DFT results

HSE predicts that rhombohedral FeO6Sc2V (No. 146) (-2.4% biaxial strain in the (0001) plane) has a largest spin moment on one atom of 4.117 μB, an energy relative to the unstrained cell of 15.88 meV/atom and a mean in-plane stress, positive in tension of -9.945 GPa.
r²SCAN gives rhombohedral F6FeTl (No. 148) a largest spin moment on one atom of 4.266 μB.
MS1 gives rhombohedral F6FeK (No. 148) a largest spin moment on one atom of 2.359 μB.
AM05 gives tetragonal CrCs3O8 (No. 121) a largest spin moment on one atom of 0.948 μB.
HISS gives rhombohedral Mn2MoN (No. 160) (+1% biaxial strain in the (11-20) plane) a largest spin moment on one atom of 3.181 μB.
HISS gives tetragonal Fe6Ni2PdPt (No. 99) (-3% biaxial strain in the (001) plane) a largest spin moment on one atom of 3.346 μB.
GGA-PBE gives orthorhombic Al2CoLa (No. 63) a largest spin moment on one atom of 0.000 μB.
HISS predicts that ZnCdMnNbO6 (P1) (spins alternating (001) planes) has a largest spin moment on one atom of 3.466 μB and an energy relative to the ferromagnetic start of 0.25 meV per Mn atom.
GGA-PBEsol gives rhombohedral CaF6Re (No. 148) a largest spin moment on one atom of 2.349 μB and a median energy of the optical transitions of 10.73 eV.
GGA-PBEsol gives orthorhombic CaMn2O5 (No. 59) (+3% uniaxial strain along [001]) a largest spin moment on one atom of 2.124 μB, an energy relative to the unstrained cell of 0.710 meV/atom and a uniaxial stress, positive in tension of 0.620 GPa.
In experiments on MnPt (P4/mmm), the ordered moment is 4.3 μB (for Mn, atomically ordered). PBEsol+SOC predicts that tetragonal MnPt (No. 123) has a largest spin moment on one atom of 3.419 μB and a largest orbital moment on one atom, in size of 0.041 μB.
rSCAN predicts that tetragonal potassium pentafluoromanganate(III) (No. 123) (remark: not the ground state) has a largest spin moment on one atom of 3.724 μB.
PBEsol+SOC predicts that rhombohedral InMg2MoO6 (No. 146) has a largest spin moment on one atom of 0.773 μB and a largest orbital moment on one atom, in size of 0.112 μB.
Experimentally, unstrained NiMoO4 (C2/m) has an ordered moment of 1.62 μB (for Ni, 1.5 K, neutron powder diffraction). r²SCAN predicts that alpha-nickel molybdate (No. 12) (+0.8% biaxial strain in the (001) plane) has a largest spin moment on one atom of 1.664 μB, an energy relative to the unstrained cell of 0.987 meV/atom and a mean in-plane stress, positive in tension of 1.625 GPa.
PBEsol+SOC gives monoclinic Cs4IrS4 (No. 12) (remark: not the ground state) a largest spin moment on one atom of 1.225 μB and a largest orbital moment on one atom, in size of 0.305 μB.
GGA-PBEsol predicts that tetragonal HoIO4Y2 (No. 123) has a largest spin moment on one atom of 3.831 μB.
DFT-LDA gives PuF3 (P63/mmc) a largest spin moment on one atom of 4.694 μB.
HSE predicts that tetragonal C4HgN4S4V (No. 82) has a largest spin moment on one atom of 1.648 μB.
GGA-PBEsol gives Ba3IrO6 (C2/m) a largest spin moment on one atom of 1.511 μB.
r2SCAN+rVV10 gives LaCrSe3 (R-3) a largest spin moment on one atom of 3.107 μB.
Experiment gives unstrained Rb2FeF5 (Pnma) an ordered moment of 3.5 μB (for Fe, extrapolated to 0 K). LDA+U gives Rb2FeF5 (P4/mmm) (-1.5% uniaxial strain along [001]) a largest spin moment on one atom of 4.281 μB.
MS1 predicts that Cs2FeF5 (P4/mmm) has a largest spin moment on one atom of 4.233 μB.
PBEsol+SOC predicts that orthorhombic EuNi (No. 63) (on the lattice of EuPd) has a largest spin moment on one atom of 6.504 μB and a largest orbital moment on one atom, in size of 0.491 μB.
HSE predicts that monoclinic FeIO2 (No. 12) has a largest spin moment on one atom of 4.188 μB.